| compound | symmetry | system | method | result | experiment |
|---|---|---|---|---|---|
| tetragonal Ca₄H₆O | P4₂/nmc | - | HSE06 | theoretical band gap 4.17 eV | - |
| double perovskite ScCa₂SbO₆ | - | (001)-oriented surface | r2SCAN | surface energy 1.39 J/m² | - |
| orthorhombic MgAs₂ | Pna2₁ | - | r2SCAN | cell volume per atom 26.9 Å^3/atom | - |
| SbAsSe3 | Pnma | - | r2SCAN+rVV10 | ΔHf -0.20 eV atom⁻¹ | - |
| orthorhombic GaNiLu | Pnma | (210)-oriented surface, treated as non-magnetic | r2SCAN | WF 3.68 eV | - |
| monoclinic YLa₃O₆ | Cm | - | r2SCAN | cell volume per atom 16.1 Å^3/atom | - |
| triclinic C₁₃H₇NF₄ | P1̄ | - | G₀W₀@r2SCAN, before the exciton | theoretical QP gap Eg (G₀W₀, no e–h interaction) 4.71 eV | - |
| Sc2TeS2 | Immm | - | G₀W₀@HSE06 with spin-orbit coupling | E_inv (G0W0, negative for inverted bands) 2.64 eV; G₀W₀ margin of the topological class 2.64 eV | - |
| monoclinic Mn₄SrO₈ | P2₁/c | - | r2SCAN | mass density 4.80 g cm⁻³; energy relative to competing phases 4 meV/atom; E_coh per atom 5.17 eV atom⁻¹ | - |
| rhombohedral LaBa₂SbO₆ | R3̄ | - | HSE06 | net spin moment 0.00 μ_B/atom | - |
| tetragonal Ni₄Fe₅ | I4/mmm | - | r2SCAN | shear modulus μ 72 GPa; Young's modulus 193 GPa | - |
| rhombohedral MoO₃ | R3m | - | HSE06 | theoretical minimum direct band gap 4.54 eV | MoO3 (orthorhombic alpha-MoO3, Pnma): smallest direct gap 3.2 eV (nanostructure, diffuse reflectance spectroscopy) |
| Rb2Au5In3 | C2/m | - | r2SCAN | net spin moment 0.00 μ_B/atom | - |
| triclinic Mo₂MgLa₄O₁₂ | P1̄ | - | r2SCAN+U | largest atom-resolved magnetic moment 0.50 μB; magnetic polarization J 0.00 T; energetic preference for ferromagnetism over the lowest-lying alternative ordering -1.9 meV per magnetic atom | - |
| tetragonal Pt₄SeS₃ | P4̄m2 | (102)-oriented surface | r2SCAN | surface energy 0.88 J/m² | - |
| chalcopyrite GaCuS₂ | - | (110)-oriented surface | r2SCAN+rVV10 | E_vac − E_VBM 5.52 eV | - |